Simulation summary

Calculations on trigonal ScCu₂GaO₄ in P3̄m1 (under uniaxial strain of +0.8% in the [0001] direction) with GW (G0W0 from PBE) yield a calculated energy band gap of 2.2 eV.

Calculations on MgGeO3 in I4/mcm with PBE+D3(BJ) yield a calculated energy band gap of 2.2 eV. In experiments on MgGeO3 (Pbca), the optical gap is 5.68 eV (polycrystal, 295 K, diffuse reflectance).

With r²SCAN, we obtain for NdRh3C in Pm-3m (-0.75% biaxial strain in the (001) plane) (remark: 4f levels left out) a calculated energy band gap of 0.0 eV.

Calculations on orthorhombic Bi₂InN₃ in Immm with GGA-PBEsol yield a calculated energy band gap of 0.0 eV.